Computed values

r²SCAN predicts that TiIrSi (titanium iridium silicide) (space group P6̄2m) has a volume of 14 A^3/atom.
vdW-DF-cx gives KSO₄ (space group P1̄) a volume of 14 A^3/atom. In the lab, KSO4 (P-1) shows a volume of 14.60 Å³/atom (diffraction).
SOGGA predicts that LaRuRhSiP (space group C2) has a volume of 17 A^3/atom.
PET-MAD-S 1.6 (machine-learned potential) predicts that CsCNSe (space group Pnma) has a volume of 28 A^3/atom.
r²SCAN predicts that NaLi2TeF (space group P4/mmm) has a volume of 17 A^3/atom.
PBEsol gives MnFe₆Ga intermetallic (space group P6̄m2) (remark: doubtful) a volume of 11 A^3/atom.
HSE06 gives Sr₆Te₃S₂Se (space group C2) a volume of 33 A^3/atom.
PBEsol predicts that PdSe (palladium monoselenide) (space group R3m) has a volume of 19 A^3/atom. Experiment gives PdSe (P42/mbc) a volume of 19.50 Å³/atom (153 K, diffraction).
PBEsol gives ThIrSi3 (space group I4mm) a volume of 17 A^3/atom.
SevenNet-0 (machine-learned potential) gives ZrGe₂O₆ (space group P3̄1m) a volume of 11 A^3/atom.
PBEsol gives Y₂In₄O₉ (yttrium indium oxide) (space group Cm) a volume of 13 A^3/atom.
PET-OMat-S (machine-learned potential) gives BaRh₂GeP (space group I4mm) a volume of 21 A^3/atom.
r²SCAN predicts that Mo₃Sb (molybdenum antimonide) (space group Pm3̄n) has a volume of 17 A^3/atom.
SevenNet-l3i5 (machine-learned potential) gives Cu₂ZnGeS₂Se₂ (space group Pmn2₁) a volume of 21 A^3/atom.
r²SCAN predicts that Pb2O3 (space group Pnma) has a volume of 15 A^3/atom. In the lab, Pb2O3 (P21/c) shows a volume of 15.28 Å³/atom (diffraction).
PET-OMat-S (machine-learned potential) predicts that Pt₅Cu intermetallic (space group P4/mmm) has a volume of 15 A^3/atom.
r²SCAN predicts that Pb4GeTe5 (space group I4) has a volume of 34 A^3/atom.
LDA gives Hf₄Ti₂PdSb (hafnium titanium palladium antimonide) (space group Pm) a volume of 18 A^3/atom.
PBEsol gives CoV₂Se₄ (cobalt vanadium selenide) (space group C2/m) a volume of 16 A^3/atom.
r²SCAN gives TiBi (space group P213) a volume of 22 A^3/atom.
PBEsol gives Ag₂Pt₃Cu₃ intermetallic (space group R3̄m) a volume of 14 A^3/atom.
r²SCAN predicts that SrAgP (space group P63/mmc) has a volume of 23 A^3/atom. In the lab, it shows a volume of 23.09 Å³/atom (diffraction).
PET-OMAD-S (machine-learned potential) gives Ir₄Bi₃AsS₄ (space group R3) a volume of 18 A^3/atom.
WC gives B₄AsP₃ (space group P4̄3m) a volume of 12 A^3/atom.